{"formula": "intermetallic InGa2Bi3", "sg": "I-4m2, tetragonal", "xc": "PBE", "density of states within about 0.2 eV of the Fermi level [states/eV per atom]": 0.141}
{"formula": "SnSi5Ge6", "sg": "Pmm2, orthorhombic", "xc": "GFN1-xTB (tight binding)", "transverse speed of sound in a polycrystal [km/s]": 2.987, "elastic Debye temperature [K]": 345.1}
{"formula": "beta-GaAlO3", "sg": "C2/m, monoclinic", "case": "under biaxial strain of +3.6% in the (010) plane", "xc": "HSE06@PBE", "theoretical smallest direct gap [eV]": 4.618, "experiment": "GaAlO3 (alloy, R-3c): band gap = 6.45 eV (film, XPS energy-loss onset)"}
{"formula": "tantalum molybdenum chromium nitride (Ta3Mo2CrN6)", "sg": "C2/m, monoclinic", "case": "under biaxial strain of -1.5% in the (001) plane", "xc": "PBE", "volume [Å³/atom]": 10.0}
{"formula": "Zr3HfO8", "sg": "Amm2", "xc": "PBE", "theoretical smallest direct gap [eV]": 4.204}
{"formula": "intermetallic CoPd", "sg": "P-6m2, hexagonal", "case": "+1.5% [0001] uniaxial strain, lateral dimensions fixed", "xc": "r2SCAN", "density of states within about 0.2 eV of the Fermi level [states/eV per atom]": 0.971, "mean Fermi velocity [10⁵ m/s]": 3.581, "spin polarisation near the Fermi level [%]": -73.86, "largest spin moment on one atom [μB]": 2.124, "energy relative to the unstrained cell [meV/atom]": 3.011, "uniaxial stress, positive in tension [GPa]": 4.804, "experiment": "unstrained Co0.5Pd0.5 (alloy, Fm-3m): ordered moment = 1.97 μB (for Co, magnetic diffuse neutron scattering)"}
{"formula": "Mn", "sg": "Im-3m", "xc": "PBEsol", "density [g/cm³]": 8.790, "mean distance to the nearest neighbour [Å]": 2.380, "lattice constant a [Å]": 2.748, "mean distance from the Mn site to its 8 nearest neighbours [Å]": 2.380, "experiment": "Mn (I-43m): density = 7.45 g/cm³ (293 K)"}
{"formula": "cobalt bismuth iron oxide (CoBi2FeO6)", "sg": "C2/m, monoclinic", "case": "keeping the TiBi2FeO6 lattice", "xc": "PBEsol", "remark": "doubtful", "magnetic moment [μB/atom]": 0.47}
{"formula": "TiSiO4", "sg": "Pnc2", "case": "-1% biaxial strain in the (001) plane", "xc": "PBE", "electron effective mass [m_e]": 2.20}
{"formula": "Fe5Co3", "sg": "Im-3m", "case": "-3% biaxial strain in the (111) plane", "xc": "PBEsol", "density of states within about 0.2 eV of the Fermi level [states/eV per atom]": 0.574, "spin polarisation near the Fermi level [%]": -32.92, "largest spin moment on one atom [μB]": 2.614, "energy relative to the unstrained cell [meV/atom]": 31.17, "mean in-plane stress, positive in tension [GPa]": -15.32}
{"formula": "AlGaV2Se8", "sg": "C2", "case": "+0.75% biaxial strain in the (001) plane", "xc": "r2SCAN+D3(BJ)-ATM", "remark": "doubtful: it includes the strain energy of another functional's geometry", "energy relative to the unstrained cell [meV/atom]": -1.052}
{"formula": "vanadium tantalum oxide (VTaO4)", "sg": "Cmc21, orthorhombic", "xc": "r2SCAN", "largest spin moment on one atom [μB]": 1.891}
{"formula": "antimony selenide", "sg": "Pnma, orthorhombic", "case": "uniaxial [001] strain of -1.5%", "xc": "PET-OMat-S+D3(BJ) (machine-learned potential)", "volume [Å³/atom]": 26.2, "experiment": "unstrained Sb2Se3 (Pnma): volume = 26.92 Å³/atom (diffraction)"}
{"formula": "rhombohedral germanium telluride", "xc": "LDA", "remark": "doubtful: it includes the strain energy of another functional's geometry", "energy relative to the rocksalt structure [meV/atom]": -8.52}
{"formula": "lead tin telluride (Pb4SnTe5)", "sg": "C2/m, monoclinic", "case": "under biaxial strain of +0.5% in the (100) plane", "xc": "PBEsol", "remark": "doubtful", "hole mass (harmonic mean over directions) [m_e]": 0.088}
{"formula": "Ge3C", "sg": "P21/m, monoclinic", "xc": "r2SCAN", "volume [Å³/atom]": 17.5}